Simulation summary

Task: estimate the DFT-PBEsol result for ordered Mg0.4Zn0.6O (Imm2) (+1% equibiaxial strain in (001)) (remark: doubtful).
Answer: mh* (harmonic average over directions) 1.294 m₀

Q: What does DFT-PBEsol give for SnGeSiN4 (Cm) (biaxially strained by +1% in the (001) plane, cell otherwise fixed)?
A: The mh* (harmonic average over directions) is 0.654 m₀, the strain energy is 3.491 meV atom⁻¹ and the ⟨σ∥⟩ (tension positive) is 5.524 GPa.

Q: What does DFT (LDA) give for SnTiSr2O6 (I4/m) (uniaxial [001] strain of -0.75%) (remark: doubtful)?
A: The mh* (harmonic average over directions) is 1.764 m₀.

Q: What does GFN1-xTB (tight binding) give for W3MoSe8 (Imm2) (+3% uniaxial strain along [001], other dimensions held) (remark: doubtful)?
A: The mh* (harmonic average over directions) is 1.263 m₀.

Q: What does DFT-PBEsol give for Cs2Pt3S2Se2 (Fmm2) (+2% biaxial strain in the (001) plane)?
A: The mh* (harmonic average over directions) is 0.922 m₀, the strain energy is 5.486 meV atom⁻¹ and the ⟨σ∥⟩ (tension positive) is 1.619 GPa.

Q: What does rev-vdW-DF2 give for demicheleite-(I) (bismuth sulfoiodide) (uniaxial [100] strain of -1.5%) (remark: doubtful)?
A: The mh* (harmonic average over directions) is 1.093 m₀.

Q: What does DFT (LDA) give for ScInS3 (P63/mmc)?
A: The mh* (harmonic average over directions) is 0.253 m₀.

Q: What does rev-vdW-DF2 give for Pb8S2Se5Te (Pm) (remark: doubtful: the gap is so narrow that the bands may be inverted)?
A: The mh* (harmonic average over directions) is 0.128 m₀.

Q: What does GLLB-SC give for Ga3P2As (P3m1) (strained +3% in shear between [11-20] and [0001])?
A: The mh* (harmonic average over directions) is 0.206 m₀.

Q: What does GFN1-xTB (tight binding) give for 2H-tungsten disulfide (uniaxial [11-20] strain of -1.5%) (remark: doubtful: it relaxed to a cell whose proportions differ from the given one's by over 8%)?
A: The mh* (harmonic average over directions) is 0.662 m₀, the strain energy is 2.468 meV atom⁻¹ and the tension-positive uniaxial stress is -3.144 GPa.
In experiments on WS2 (single layer, P63/mmc), the hole mass is 0.4 m_e (monolayer, film, 110 K, ARPES).

Q: What does DFT (LDA) give for Al3Ga3In2N8 (Pm)?
A: The mh* (harmonic average over directions) is 0.610 m₀.

Q: What does DFT-PBEsol give for Pb2ZrBa3O9 (P-3m1) (remark: doubtful)?
A: The mh* (harmonic average over directions) is 1.114 m₀.

Task: estimate the mBJ result for Sc2YN3 (P-3m1).
Answer: mh* (harmonic average over directions) 0.397 m₀

Task: estimate the PBE+D3(BJ) result for Pt2Sn2S7Se (P3m1) (-1.5% equibiaxial strain in (0001)).
Answer: mh* (harmonic average over directions) 0.680 m₀, strain energy 5.213 meV atom⁻¹ and ⟨σ∥⟩ (tension positive) -2.752 GPa

Q: What does vdW-DF-C09 give for NiMnP2S6 (C2) (remark: doubtful: the gap is so narrow that the bands may be inverted)?
A: The mh* (harmonic average over directions) is 0.706 m₀.

Q: What does DFT-PBEsol give for ordered MgTe0.25Se0.75 (P-43m)?
A: The mh* (harmonic average over directions) is 0.463 m₀, the G_Hill is 14.12 GPa, the aggregate Young's modulus Y (VRH) is 38.31 GPa, the elastic modulus C11 is 55.30 GPa and the elastic modulus C12 is 39.26 GPa.

Q: What does PBE+D3 give for NaKH2Te2 (Pm) (uniaxial [010] strain of +1.2%)?
A: The mh* (harmonic average over directions) is 0.648 m₀.

Task: estimate the DFT (r2SCAN) result for GeHf2O6 (C222) (+2% equibiaxial strain in (100)) (remark: doubtful).
Answer: mh* (harmonic average over directions) 2.801 m₀

Task: estimate the WC result for B1 zinc oxide (-1.6% equibiaxial strain in (001)) (remark: doubtful).
Answer: mh* (harmonic average over directions) 0.745 m₀
In the lab, unstrained ZnO (P63mc) shows a hole mass of 0.59 m_e (overall value).

Task: estimate the DFT-PBEsol result for HfSnO4 (P21/m) (+1% biaxial strain in the (010) plane) (remark: doubtful).
Answer: mh* (harmonic average over directions) 1.668 m₀

Task: estimate the DFT (r2SCAN) result for barium hafnium sulfide (BaHfS3) (P63/mmc).
Answer: mh* (harmonic average over directions) 0.980 m₀

Q: What does revTPSS give for CdPbSSe (R3m)?
A: The mh* (harmonic average over directions) is 0.492 m₀.

Task: estimate the DFT-PBE result for Al2GaScN4 (Pm) (+0.8% equibiaxial strain in (001)).
Answer: mh* (harmonic average over directions) 3.549 m₀, strain energy 1.335 meV atom⁻¹ and ⟨σ∥⟩ (tension positive) 2.348 GPa

Task: estimate the WC result for ordered In0.75Al0.25P (P-43m) (+2.4% equibiaxial strain in (001)).
Answer: mh* (harmonic average over directions) 0.201 m₀, strain energy 7.528 meV atom⁻¹ and ⟨σ∥⟩ (tension positive) 2.161 GPa

Task: estimate the PBE+D4 result for Na6S2HCl (C2) (remark: doubtful).
Answer: mh* (harmonic average over directions) 2.708 m₀

Q: What does r²SCAN+rVV10 give for GeSnO2 (P4mm)?
A: The mh* (harmonic average over directions) is 1.160 m₀.

Q: What does DFT-PBE give for HfZrSr2O6 (P4/mcc) (remark: doubtful)?
A: The mh* (harmonic average over directions) is 2.529 m₀.

Task: estimate the r²SCAN+D3(BJ) result for TiZrHf2O8 (C222) (+2.4% equibiaxial strain in (001)) (remark: doubtful).
Answer: mh* (harmonic average over directions) 2.320 m₀

Task: estimate the DFT-PBE result for B3AlN2P2 (P3m1).
Answer: mh* (harmonic average over directions) 0.385 m₀

Q: What does DFT-PBE give for AlIn2PAs2 (I-4m2)?
A: The mh* (harmonic average over directions) is 0.089 m₀, the G_Hill is 31.73 GPa, the aggregate Young's modulus Y (VRH) is 80.52 GPa, the elastic modulus C11 is 107.0 GPa and the elastic modulus C12 is 23.68 GPa.

Q: What does DFT-PBE give for PbCu2SiSe4 (I-4)?
A: The mh* (harmonic average over directions) is 0.577 m₀.

Task: estimate the DFT-PBEsol result for a sheet of AlIn4GaTe3Se3 (remark: doubtful).
Answer: mh* (harmonic average over directions) 3.003 m₀